formula	space group	system	observed	method	remark	result
Pt2CoIrSi4	Pm	-	-	PET-OMat-S (machine-learned potential)	without LO-TO splitting	highest Γ-point phonon frequency 451 cm^-1
KLaHf2O6	Amm2	-	-	GGA-PBEsol	-	formation energy per atom -3.30 eV atom⁻¹
B20 cobalt monogermanide	-	at p = 6 GPa	-	DFT-LDA	-	mean atomic volume 11.4 Å³/atom
BeCd2ZnSe4	Pm	under biaxial strain of +1.5% in the (100) plane, other dimensions fixed	-	PBE+D3	-	direction-averaged hole mass mh (harmonic mean) 0.268 m_e
CuAu-ordered GaAlN2	-	-	-	PET-MAD-S 1.6 (machine-learned potential)	-	mean atomic volume 10.9 Å³/atom
cubic perovskite rubidium tribromoplumbate	-	at p = 6 GPa	-	SCAN	-	effective mass of electrons 0.13 m_e
GdN	Fm-3m	-	volume 15.62 Å³/atom (diffraction)	PET-OMat-S (machine-learned potential)	-	mean atomic volume 15.5 Å³/atom
Ce2SbBi	R-3m	-	-	PET-OMat-S (machine-learned potential)	without LO-TO splitting	highest Γ-point phonon frequency 122 cm^-1